Calculated properties

Q: What does N12-SX give for RbLi2BrCl2 (space group Immm) (+0.8% uniaxial strain along [010]) (remark: doubtful)?
A: The reciprocal of the direction-averaged inverse hole effective mass is 1.516 m_0.

Task: estimate the DD-RSH-CAM result for AsF3 (trifluoroarsine) (space group Ama2).
Answer: calculated minimum direct band gap 10.07 eV and median ħω of optical transitions 14.44 eV

Task: estimate the PBEsol result for LuNaO2 (space group I4_1/amd) (same cell size and shape as NaTbO2).
Answer: mean nearest-neighbour (NN) spacing 2.265 Å and average distance from the Lu site to its 6 nearest neighbors 2.299 Å

Task: estimate the HSE06@PBE result for Al6AsP5 (space group Cm) (uniaxial [001] strain of -2%).
Answer: calculated minimum direct band gap 2.400 eV

Task: estimate the r2SCAN+D3(BJ) result for In2La2S5Se (space group Cm).
Answer: reciprocal of the direction-averaged inverse hole effective mass 0.869 m_0

Task: estimate the PBEsol result for Ag3Cl5 (space group C2/m).
Answer: average DOS within approximately ±0.2 eV of the Fermi level 0.296 states/eV per atom

In the lab, C6H8O5 (P2/c) at ambient pressure shows a volume of 8.54 Å³/atom (203 K, diffraction).
Q: What does HSE06+D3 give for C6H8O5 (space group P2/c) (under 2 GPa pressure)?
A: The atomic volume is 8 Å³ per atom.

Q: What does HISS give for B4Co2CrMg (space group Pmmm)?
A: The average DOS within approximately ±0.2 eV of the Fermi level is 0.238 states/eV per atom.

Q: What does HSE06 give for Mo6Pt7 (space group R-3m)?
A: The atomic volume is 16 Å³ per atom.

Q: What does LDA give for C2CuRb (space group P4_2/mmc)?
A: The calculated minimum direct band gap is 1.664 eV.

Q: What does r²SCAN give for Ag2Al4Cu (space group R3m) (-1% isotropic strain within the (0001) plane)?
A: The lattice parameter along the a axis is 2.861 Å, the unit-cell edge length c is 45.44 Å, the ρ_calc is 5.987 g/cm³, the mean nearest-neighbour (NN) spacing is 2.686 Å, the min. Ag–1NN distance is 2.775 Å and the longest Ag–neighbour distance in the first coordination sphere is 2.861 Å.

Task: estimate the r2SCAN+rVV10 result for AlHf4InPt4Sb2 (space group I-4).
Answer: heat of formation -1.1 eV/atom

Task: estimate the r²SCAN result for B4BiP3 (space group I-42m).
Answer: bulk modulus B 143 GPa

Q: What does PBEsol+DMFT give for Al8Fe4La (space group I4/mmm) (under 5 GPa pressure)?
A: The largest local d moment surviving at long times in the paramagnet is 1.075 μ_B, the max. d-shell μ_inst is 1.965 μ_B and the quasi-particle mass in units of the bare band mass is 2.720.

Task: estimate the BLYP result for HfPtNi4 (space group F-43m).
Answer: average DOS within approximately ±0.2 eV of the Fermi level 0.982 states/eV per atom

Q: What does r²SCAN give for AsGeHgPSn (space group Pm)?
A: The ρ_calc is 6.563 g/cm³, the mean nearest-neighbour (NN) spacing is 2.498 Å, the lattice parameter along the a axis is 5.222 Å, the b-axis lattice constant is 3.917 Å, the unit-cell edge length c is 6.455 Å and the lattice angle β of the conventional cell is 107.4 degrees.

Task: estimate the r2SCAN+D3(BJ) result for Ga5In3S3Se5 (space group P3m1) ((0001) plane strained biaxially by +1.5%, remaining dimensions unchanged).
Answer: effective mass of electrons 0.16 m_0

Task: estimate the r²SCAN result for Pb6GeSi5 (space group P3m1) (on the lattice of Sn6GeSi5).
Answer: mean nearest-neighbour (NN) spacing 2.525 Å and average distance from the Pb site to its 4 nearest neighbors 2.707 Å

Measurements on C3H5NS2 (P-1) find a volume of 11.34 Å³/atom (120 K, diffraction).
Task: estimate the rVV10 result for C3H5NS2 (space group P-1).
Answer: atomic volume 11 Å³ per atom

Q: What does PBEsol give for STe2Zn3 (space group P3m1) (uniaxial [1-100] strain of +0.5%)?
A: The atomic volume is 25 Å³ per atom.

Q: What does HSEsol give for Ce2Ir3PdSi4 (space group P-4m2)?
A: The average DOS within approximately ±0.2 eV of the Fermi level is 0.457 states/eV per atom, the degree of spin polarisation around E_F is 1.12 % and the largest on-site spin moment is 0.937 μ_B.

Task: estimate the LDA+SOC result for BaAuLiGe2 (space group I-4m2).
Answer: calculated bandgap energy 0.0 eV

When unstrained KMnCl3 (β, Pnma) is measured, the ordered moment is 3.78 μB (for Mn, spiral magnetic structure).
Task: estimate the PBEsol result for KMnCl3 (space group Pm-3m) (-3% biaxial strain in the (111) plane).
Answer: largest on-site spin moment 4.125 μ_B, E_strain 10.34 meV per atom and mean in-plane stress σ_∥ (positive = tensile) -2.082 GPa

Task: estimate the PBEsol result for CdPb4S6Sn (space group P2/m).
Answer: calculated bandgap energy 0.0 eV